[r²SCAN] hexagonal LiSrAl2N3 (P6_3/mmc): average volume per atom = 12 Å^3/atom
[r²SCAN] NdCuSi (P63/mmc): average volume per atom = 20 Å^3/atom; vs lab value: volume 20.01 Å³/atom (diffraction)
[r2SCAN+rVV10] Li3ZnGa2AlS7 (P1): average volume per atom = 20 Å^3/atom
[r²SCAN] monoclinic Hf2ON2 (C2/c): average volume per atom = 12 Å^3/atom
[r²SCAN] orthorhombic Mg3Pt3Au2B (Pmc2_1): average volume per atom = 16 Å^3/atom
[r2SCAN+rVV10] KNa2BiO4 (P2/c): average volume per atom = 15 Å^3/atom
[r²SCAN] MoTeO6 (P-1): average volume per atom = 12 Å^3/atom
[HSE06] orthorhombic ordered Mg0.2Cd0.2Zn0.6O (Pna2_1): average volume per atom = 13 Å^3/atom